Simulation summary

Task: estimate the DFT-LDA result for CaBeO2 in I-42d, tetragonal.
Answer: V/N 10 Å³ per atom

Task: estimate the PET-OMat-S+D3(BJ) (machine-learned potential) result for Ag3AsS4 in Pmn21 (at 0.5 GPa).
Answer: V/N 21 Å³ per atom
As measured, Ag3AsS4 (Pmn21) at ambient pressure has a volume of 22.33 Å³/atom (diffraction).

Task: estimate the GGA-PBEsol result for Ag2Te2Se in C2/m, monoclinic (-4.5% biaxial strain parallel to (001)).
Answer: V/N 24 Å³ per atom

Q: What does SevenNet-l3i5 (machine-learned potential) give for Al2Ga2InP5 in Imm2, orthorhombic?
A: The V/N is 22 Å³ per atom.

Q: What does r²SCAN+D3(BJ) give for tetragonal BiOBr in P4/nmm?
A: The V/N is 21 Å³ per atom.
As measured, it has a volume of 20.64 Å³/atom (diffraction).

Q: What does r²SCAN give for Ti2SiWC4 in P3m1?
A: The V/N is 12 Å³ per atom.

Task: estimate the MACE-MPA-0 (machine-learned potential) result for Sc2GeSe4 in C2/m, monoclinic.
Answer: V/N 25 Å³ per atom

Task: estimate the MACE-MPA-0 (machine-learned potential) result for RuVHf2 in P4/mmm, tetragonal (remark: not the ground state).
Answer: V/N 18 Å³ per atom

Q: What does r²SCAN give for SnCu4GeTe6 in Cm, monoclinic (ε_[010] = +1%, uniaxial)?
A: The V/N is 28 Å³ per atom.

Q: What does GGA-PBEsol give for Ta2BaK2O7 in I4/mmm, tetragonal?
A: The V/N is 15 Å³ per atom.

Q: What does PET-MAD-S 1.6 (machine-learned potential) give for VNb4B6 in Cmmm, orthorhombic?
A: The V/N is 11 Å³ per atom.

Task: estimate the GGA-PBEsol result for VGaO4 in Pnc2, orthorhombic.
Answer: V/N 10 Å³ per atom

Q: What does SevenNet-0 (machine-learned potential) give for Cu5La in F-43m, cubic?
A: The V/N is 16 Å³ per atom.

Task: estimate the revTPSS result for ordered GeTe0.5S1.5 in C2, monoclinic (ε_[010] = +0.5%, uniaxial).
Answer: V/N 25 Å³ per atom

Q: What does HSE03 give for W2Sc2BC2 in P1, triclinic?
A: The V/N is 13 Å³ per atom.

Task: estimate the GGA-PBEsol result for AgSbTe2 in Amm2, orthorhombic.
Answer: V/N 27 Å³ per atom
As measured, AgSbTe2 (P4/mmm) has a volume of 27.91 Å³/atom (293 K, diffraction).

Task: estimate the GGA-PBEsol result for Pt3Ru4 in Imm2, orthorhombic.
Answer: V/N 14 Å³ per atom

Q: What does HSE give for zinc-blende ZnS in F-43m, cubic?
A: The V/N is 20 Å³ per atom.
In experiments on it, the volume is 19.78 Å³/atom (diffraction).

Task: estimate the r²SCAN result for Mn2Co5 in R-3m.
Answer: V/N 12 Å³ per atom

Task: estimate the GGA-PBEsol result for HgCoTi4 in P4/mmm, tetragonal.
Answer: V/N 16 Å³ per atom

Q: What does GGA-PBEsol give for BiBa3O in Pm-3m, cubic (-1% biaxial strain parallel to (111))?
A: The V/N is 31 Å³ per atom.

Task: estimate the rigid-ion Morse (force field) result for thortveitite (Sc2Si2O7) (P = 2.5 GPa).
Answer: V/N 11 Å³ per atom
Experiment gives Sc2Si2O7 (C2/m) at ambient pressure a volume of 11.47 Å³/atom (diffraction).

Q: What does r²SCAN give for ordered TiP0.5Sb0.5 in P6_3/mmc, hexagonal (ε_[11-20] = -1%, uniaxial)?
A: The V/N is 18 Å³ per atom.

Task: estimate the r²SCAN+SOC result for SnTa4C2As in P-6m2, hexagonal.
Answer: V/N 15 Å³ per atom